First-principles data

Formula, Symmetry, Case, Functional, Remark, Highest Γ-point phonon frequency [1/cm], measured
CsRb2TaPo4, I-42m, -, r²SCAN, without LO-TO splitting, 178, -
TiTa2Nb3, P4/mmm, +3% uniaxial strain along [110], HISS, doubtful: it relaxed to a cell whose proportions differ from the given one's by over 8%; without LO-TO splitting, 273, -
tetragonal RhNi2AgAl4, "P4/mmm, No. 123", -, SevenNet-0 (machine-learned potential), without LO-TO splitting, 324, -
orthorhombic SrScZn4, "Pmmm, No. 47", at the lattice parameters of CaScZn4, GGA-PBEsol, without LO-TO splitting, 247, -
ScGaAlN3, I4mm, at 2.5 GPa, GGA-PBEsol, without LO-TO splitting, 720, -
orthorhombic CdZn2S2Se, "C222, No. 21", "+1.5% biaxial strain in (001), no Poisson relaxation", r²SCAN, without LO-TO splitting, 305, -
CaAgGaAl2, I4mm, -, GGA-PBEsol, without LO-TO splitting, 278, -
monoclinic Ti4AsSbBi2, "P2/m, No. 10", -, r²SCAN, without LO-TO splitting, 302, -
cubic Ag7Sn, "Fm-3m, No. 225", +0.5% (111) biaxial strain, r²SCAN, without LO-TO splitting, 161, -
cubic Rb2SiH6, "Fm-3m, No. 225", -, r²SCAN, without LO-TO splitting, 1807, "highest zone-centre phonon = 1742 cm⁻¹ (powder, Raman)"
cubic W, "Pm-3n, No. 223", -0.75% (001) biaxial strain, HSE06, without LO-TO splitting, 258, -
rhombohedral CrCl3, "R-3c, No. 167", -, GGA-PBEsol, without LO-TO splitting, 334, -
Cs3TaO2S2, Imm2, at 1 GPa, r²SCAN, without LO-TO splitting, 855, -
tetragonal Ta3Nb4, "I4/mmm, No. 139", -2.4% (001) biaxial strain, GGA-PBEsol, without LO-TO splitting, 212, -
tetragonal WPt2Cu, "P4/mmm, No. 123", -, PET-OMat-S (machine-learned potential), without LO-TO splitting, 199, -
2H-WSe2, P63/mmc, +1.5% biaxial strain in the (0001) plane, rVV10, without LO-TO splitting, 284, unstrained WSe2 (P63/mmc): highest zone-centre phonon = 310 cm⁻¹ (resonant Raman scattering)